{"formula": "monoclinic C16H8Cl2CuN2O4", "sg": "P21, No. 4", "xc": "r2SCAN+rVV10", "mean Bader charge (N) [e]": -1.33, "mean Bader charge (H) [e]": 0.12, "mean Bader charge (Cu) [e]": 1.13, "mean Bader charge (C) [e]": 0.36, "mean Bader charge (O) [e]": -1.18, "mean Bader charge (Cl) [e]": -0.24}
{"formula": "hexagonal Hf2GeN", "sg": "P63/mmc, No. 194", "xc": "DFT (r2SCAN)", "quadrupole coupling size (Ge) [MHz]": 74.3, "highest NQR line (Ge) [MHz]": 12.4, "field gradient Vzz (N) [×10²¹ V/m²]": -0.18, "field gradient's asymmetry (N)": 0.00, "quadrupole coupling size (N) [MHz]": 0.090, "highest NQR line (N) [MHz]": 0.068}
{"formula": "tetragonal CuMnSe2", "sg": "P-42m, No. 111", "xc": "r2SCAN + spin-orbit coupling", "magnetic anisotropy constant [MJ/m³]": 0.41, "magnetic anisotropy energy [meV per magnetic atom]": 0.23, "magnetic anisotropy field [T]": 2.0, "magnetic hardness parameter": 1.39, "bound on the energy product [kJ/m³]": 54, "spin magnetisation [T]": 0.52}
{"formula": "monoclinic La4B4Br5", "sg": "C2/m, No. 12", "xc": "r2SCAN+rVV10", "remark": "metallic, and in good metals electrons carry most of the heat", "bulk over shear modulus": 1.53, "longitudinal sound speed [km/s]": 3.25, "transverse sound speed [km/s]": 1.92, "mean sound speed [km/s]": 2.13, "Debye temperature [K]": 215, "minimum lattice thermal conductivity [W/(m K)]": 0.45}
{"formula": "BaPdO2", "sg": "Cmcm", "xc": "DFT (r2SCAN)", "hole mass (along c) [m_e]": 1.5, "hole mass (along a) [m_e]": 3.6, "hole mass (along b) [m_e]": 9.1}
{"formula": "triclinic HgRuF6", "sg": "P-1, No. 2", "xc": "DFT (r2SCAN)", "electrons per atom (filled shells, Hg 5d)": 9.9, "band centre from the valence band top (filled shells, Hg 5d) [eV]": -5.80, "electrons per atom (filled shells, Ru 4d)": 5.5, "band centre from the valence band top (filled shells, Ru 4d) [eV]": -4.09, "electrons per atom (filled shells, F 2p)": 5.6, "band centre from the valence band top (filled shells, F 2p) [eV]": -4.97}
{"formula": "triclinic AlSO2Cl3", "sg": "P-1, No. 2", "observed": "volume = 22.58 Å³/atom (168 K, diffraction)", "xc": "r2SCAN+rVV10", "volume [Å³ per atom]": 21.8}
{"formula": "monoclinic SrBiO(BO3)", "sg": "P21/c, No. 14", "xc": "r2SCAN shifted to the HSE06 gap + spin-orbit coupling", "refractive index at 589 nm (along b)": 1.99, "refractive index at 589 nm (perpendicular to the bc plane)": 2.01, "refractive index at 589 nm (along c)": 2.09}
{"formula": "orthorhombic Co4Ni3Pt", "sg": "Pmma, No. 51", "xc": "DFT (r2SCAN)", "theoretical band gap [eV]": 0.00}
{"formula": "trigonal NaAsTeO6", "sg": "P-31c, No. 163", "xc": "DFT (r2SCAN)", "electron density of states mass [m_e]": 0.50, "effective density of conduction states at 300 K [per cm³]": 9e+18, "distance to the next conduction band [eV]": 0.52, "hole mass [m_e]": 7.8, "hole density of states mass [m_e]": 11, "effective density of valence states at 300 K [per cm³]": 8.9e+20}
{"formula": "tetragonal RhCuGa4", "sg": "I41/amd, No. 141", "xc": "DFT (r2SCAN)", "nearest neighbours (Cu–Ga) [Å]": 2.50, "nearest neighbours (Rh–Ga) [Å]": 2.52}
{"formula": "Y2RhIrIn4", "sg": "Amm2", "xc": "DFT (r2SCAN)", "elastic constant (C11) [GPa]": 115, "elastic constant (C12) [GPa]": 99.0, "elastic constant (C13) [GPa]": 79.1, "elastic constant (C22) [GPa]": 139, "elastic constant (C23) [GPa]": 79.9, "elastic constant (C33) [GPa]": 135}
{"formula": "LiCa2CuN2", "sg": "P42/mnm", "xc": "hybrid DFT (HSE06)", "theoretical least direct gap [eV]": 2.12, "theoretical band gap with spin-orbit coupling [eV]": 2.09}
{"formula": "monoclinic La6Ru2Pd", "sg": "C2/m, No. 12", "xc": "DFT (r2SCAN)", "electrons per atom (filled shells, La 5d)": 2.1, "band centre from the Fermi level (filled shells, La 5d) [eV]": -1.66, "electrons per atom (filled shells, La 4f)": 0.2, "band centre from the Fermi level (filled shells, La 4f) [eV]": -1.86, "electrons per atom (filled shells, Ru 4d)": 7.4, "band centre from the Fermi level (filled shells, Ru 4d) [eV]": -2.16}
{"formula": "monoclinic K(HF)(H2PO4)", "sg": "P21/c, No. 14", "xc": "DFT (r2SCAN)", "elastic constant (C11) [GPa]": 31.4, "elastic constant (C12) [GPa]": 15.2, "elastic constant (C13) [GPa]": 18.4, "elastic constant (C22) [GPa]": 36.0, "elastic constant (C23) [GPa]": 19.5, "elastic constant (C33) [GPa]": 35.2}
{"formula": "orthorhombic MnPd3In2", "sg": "Cmmm, No. 65", "xc": "DFT (r2SCAN)", "largest spin moment within a sphere [μB]": 4.23}